| compound | space group | system | expt. | method | remark | result |
|---|---|---|---|---|---|---|
| Cd4Bi | P-3m1, No. 164 | in the In4Bi lattice | - | r2SCAN meta-GGA | without LO-TO splitting | highest optical phonon frequency at Γ 98 cm-1 |
| Mg2CdZn3S6 | P3m1 | - | - | DFT (PBEsol) | - | electron band mass 0.24 m0 |
| MgLuNO | P4/mmm | - | - | DFT-LDA | - | hole eff. mass (directional harmonic avg.) 0.209 m0; G_Hill 138.8 GPa; modulus of elasticity (Hill average) 331.7 GPa; elastic stiffness coefficient c11 348.9 GPa; elastic stiffness coefficient c12 78.37 GPa |
| Ni3Rh | Pm-3m, No. 221 | - | - | r2SCAN meta-GGA | - | magnetic moment per atom 0.88 μB/atom |
| TiV6Ga | Amm2, No. 38 | - | - | DFT (PBEsol) | - | Debye characteristic temperature from elastic data 368.1 K |
| Ru2CoAl3 | P-3m1, No. 164 | - | - | DFT (PBEsol) | - | heat of formation -0.63 eV atom⁻¹ |
| CaZn2AlSi | I-4m2, No. 119 | - | - | SevenNet-0 (machine-learned potential) | - | lowest optical-branch frequency at the BZ center (negative for an imaginary mode) 79.22 cm-1 |
| La3P2Te | Immm, No. 71 | - | - | r2SCAN meta-GGA | - | volume 29.9 Å3/atom |
| Cu3Au-type TiIr3 | - | -2% equibiaxial strain in (111) | - | r2SCAN meta-GGA | - | electronic DOS in a window of about ±0.2 eV centered on the Fermi energy 0.618 states/eV per atom; average v_F 5.138 10⁵ m/s; elastic strain energy 28.27 meV per atom; mean in-plane normal stress in the tension-positive convention -16.66 GPa |
| wakefieldite (yttrium orthovanadate) | - | - | band gap 3.8 eV (zircon, single crystal, optical absorption and reflectance) | TPSSh | - | calculated band gap 3.92 eV |
| Mo4Ir3Rh | I4/mmm, No. 139 | - | - | PET-OMAD-S (machine-learned potential) | - | polycrystalline transverse sound velocity 3.246 km/s; Debye characteristic temperature from elastic data 441.1 K |
| ordered In0.5Al0.5Au | P4/mmm, No. 123 | - | - | PET-OMat-S (machine-learned potential) | doubtful: the cell is unstable against strain in DFT | elastic stiffness coefficient c11 67.05 GPa; elastic stiffness coefficient c12 82.00 GPa; elastic stiffness coefficient c13 60.68 GPa; elastic stiffness coefficient c33 75.55 GPa; elastic stiffness coefficient c44 -25.60 GPa |
| ordered AlP0.25As0.75 | P3m1, No. 156 | - | - | BEEF-vdW | - | heat of formation -0.51 eV atom⁻¹ |
| CaZnAl2 | R-3m | - | - | PET-OMAD-S (machine-learned potential) | - | heat of formation -0.16 eV atom⁻¹ |
| B2CTe | I-42d, No. 122 | - | - | HSE06 hybrid DFT | - | electron band mass 0.26 m0 |
| ordered InP0.2Sb0.8 | R3m, No. 160 | +1.5% equibiaxial strain in (0001) | - | DFT (PBEsol) | - | electronic DOS in a window of about ±0.2 eV centered on the Fermi energy 0.060 states/eV per atom; elastic strain energy 4.140 meV per atom; mean in-plane normal stress in the tension-positive convention 1.316 GPa |
| Sc2Se3 | P21/m | - | - | vdW-DF2 | - | volume 26.5 Å3/atom |
| SnPbCl4 | P-1, No. 2 | - | - | HSE06 hybrid DFT | - | calculated band gap 3.80 eV |
| BaSrAg4Ge2Si2 | Amm2 | - | - | r2SCAN meta-GGA | - | maximum first-shell bond length around barium 3.522 angstrom |
| AgPtCuAl | Pmmm, No. 47 | - | - | r2SCAN meta-GGA | doubtful: the cell and its end members may not have kept one structure | E_mix (ref. Pt2CuAl and Ag2CuAl, both P4/mmm) 8.251 meV per atom |
| TaNb5AsSb5 | Imm2, No. 44 | - | - | HSE06 hybrid DFT | - | electronic DOS in a window of about ±0.4 eV centered on the Fermi energy 0.261 states/eV per atom |
| ordered GaAs0.8P0.2 | Imm2, No. 44 | - | - | PET-OMat-S (machine-learned potential) | - | lowest optical-branch frequency at the BZ center (negative for an imaginary mode) 62.87 cm-1 |
| PdPtNi2GeSi | P4mm, No. 99 | - | - | MACE-MPA-0 (machine-learned potential) | - | elastic stiffness coefficient c44 30.19 GPa; Hill-averaged Poisson ratio 0.399; isotropic aggregate V_P 4.482 km/s; polycrystalline transverse sound velocity 1.837 km/s; Debye characteristic temperature from elastic data 260.6 K |
| barium zirconate (BaZrO3) | I4/mcm, No. 140 | - | BaZrO3 (Pm-3m): volume 14.73 Å³/atom (diffraction) | r2SCAN meta-GGA | doubtful | volume 14.9 Å3/atom |